Simulation summary

FeMnTe2 (10-10) (P-3m1) (slab thickness = 3.5 Å) was studied in LDA, where its electronic DOS in a window of about ±0.2 eV centered on the Fermi energy equals 1.398 states/eV per atom, its spin polarization near the Fermi level equals -45.49 % and its maximum atom-resolved spin moment equals 3.483 Bohr magnetons.

Within vdW-DF-cx, Sn2Si4C5Ge (P3m1) is found to have an electronic DOS in a window of about ±0.4 eV centered on the Fermi energy of 0.128 states/eV per atom.

Ba3NbO8Ta (R3m) was studied in PBE, where its computed band gap equals 4.5 eV.

B2CLuNi2 (100) (I4/mmm) (slab thickness = 5.1 Å) was studied in r2SCAN, where its vacuum work function equals 4.2 eV.

CdHgZn3S5 (Cm) was studied in PBEsol, where its lattice constant a equals 6.776 Å, its b equals 3.912 Å and its length of lattice vector c equals 16.36 Å.

Within PBEsol, substitutional As (AsSi) in Si (site fraction 1/54) is found to have a substitutional energy of 0.3 eV.

ordered Hg0.25Zn0.75S (P3m1) was studied in LAK, where its computed largest Eg near the Fermi energy equals 1.574 eV and its computed E_gap (HOMO-LUMO) equals 1.574 eV.

Within PBEsol, a neutral O vacancy (VO) in OZn (I4/mmm) (biaxially strained by -0.8% in the (001) plane, supercell of 32 atoms, zinc-rich) is found to have a formation enthalpy of 1.4 eV.

The (11-20) surface of VMoN2 (P-6m2) (4.2 Å film) was studied in optB88-vdW (remark: doubtful: it includes the strain energy of another functional's geometry), where its surface energy equals 2.8 J/m².

Within r2SCAN, Ga substituting for Si (GaSi) (next to 3 Ge, 2 Si and 5 W) in GeSi5W3 (Fmm2) (site fraction 1/15) (remark: doubtful: it includes the strain energy of another functional's geometry) is found to have a substitutional energy of 0.4 eV.

ordered Na0.5Li0.5GaS2 (I-4) was studied in PET-MAD-S 1.6 (machine-learned potential) (remark: doubtful: the cell and its end members may not have kept one structure), where its NaGaS2–LiGaS2 mixing energy (I-42d endmembers as reference) equals 20.10 meV per atom.

In experiments on GeS0.5Se0.5 (alloy, Pnma), the ionisation energy is 5.6 eV (XPS). A 2D sheet of ordered GeS0.5Se0.5 (P2_1/m) (layer number N = 1) was studied in LDA, where its ionisation energy equals 4.9 eV.

Sn2Si3Ge5C10 (C2) was studied in MACE-MPA-0 (machine-learned potential), where its bulk elastic modulus equals 175 GPa.

Within revPBE, In substituting for Ti in PbTiO3 (Cmm2) (under -0.5% of biaxial strain in the (110) plane, 25% In) is found to have a computed largest Eg near the Fermi energy of 1.882 eV and a computed E_gap (HOMO-LUMO) of 0.000 eV.

A neutral Cd vacancy (VCd) (site 2 of 6) in Cd6SSe5 (Cm) (supercell of 24 atoms) was studied in PBE (remark: doubtful: the moment doesn't fit the electron count, so bands are partly filled on this k-mesh), where its computed largest Eg near the Fermi energy equals 0.627 eV and its computed E_gap (HOMO-LUMO) equals 0.000 eV.

Within PBE, Nb substituting for Zr (15-fold site) in Zr2TiPtSi4 (Pm) (25% Nb) is found to have an electronic DOS in a window of about ±0.4 eV centered on the Fermi energy of 0.534 states/eV per atom.

The (11-20) surface of PbSnSSe (R3m) (6.4 Å film) was studied in HSE03, where its conduction band minimum below the vacuum level equals 3.9 eV.

Within revPBE+D3(BJ), a 2D sheet of ordered SbCl1.5I1.5 (P31m) (2-layer) (remark: doubtful) is found to have an ionisation energy of 6.6 eV.

Within SCAN, rock salt FNa (001) (slab thickness = 11.6 Å) is found to have an ionisation energy of 7.2 eV.

C16 Al2Cu (100) (slab thickness = 9.0 Å) was studied in PBEsol+D3(BJ) (remark: doubtful: it includes the strain energy of another functional's geometry), where its surface energy equals 2.1 J/m².

In experiments on OSn (P4/nmm), the formation enthalpy is -280.7 kJ/mol (298 K). Within PBE+D3(BJ), tetragonal OSn is found to have a ΔEf of -1.3 eV per atom.

ordered Mo0.5W0.5N (11-20) (P-6m2) (slab thickness = 7.1 Å) was studied in PBEsol, where its electronic DOS in a window of about ±0.2 eV centered on the Fermi energy equals 0.625 states/eV per atom.

Within PBE+D3(BJ), a sheet of LaCI (C2/m) (2 layers) is found to have an average nearest-neighbour interatomic distance of 2.359 Å, a distance between the outermost atomic planes of 18.07 Å and an average interlayer spacing of 10.70 Å.

A neutral Si vacancy (VSi) (site 5 of 9) in Ge5Si9 (Cm) (42-atom supercell, Si-rich conditions) was studied in r2SCAN (remark: doubtful: it includes the strain energy of another functional's geometry), where its formation enthalpy equals 3.3 eV.

Within r2SCAN, O substituting for Cl (OCl) in AgCl (R-3m) (+2.4% (111) epitaxial strain, dopant fraction 1/16) (remark: doubtful: it includes the strain energy of another functional's geometry) is found to have a substitutional energy of 1.9 eV.

AsBrZn2 (11-20) (R3m) (slab thickness = 10.1 Å) was studied in LDA, where its ionisation energy equals 5.2 eV.

ReSTe (001) (F-43m) (slab thickness = 5.1 Å) was studied in HSE03, where its vacuum work function equals 5.0 eV.

AlGaInN3 (P2_1) was studied in PBE+D3, where its electron effective mass equals 0.19 mₑ.

A neutral Ir vacancy (VIr) in Al2Ir (P4/mmm) (supercell of 24 atoms) was studied in PW91, where its electronic DOS in a window of about ±0.4 eV centered on the Fermi energy equals 0.361 states/eV per atom.

Within PBEsol, Al substituting for In (AlIn) in ordered Sc0.75In0.25N (C2/m) (site fraction 1/4) is found to have a substitutional energy of -2.5 eV.

TlGaSeS (Fmmm) was studied in HSEsol, where its computed band gap equals 0.9 eV.

As measured, HfO2 (phase not stated) has an electron affinity of 2.7 eV. Within RPBE, the (010) surface of monoclinic HfO2 (P21/c) (5.2 Å film) is found to have a conduction band minimum below the vacuum level of 1.9 eV.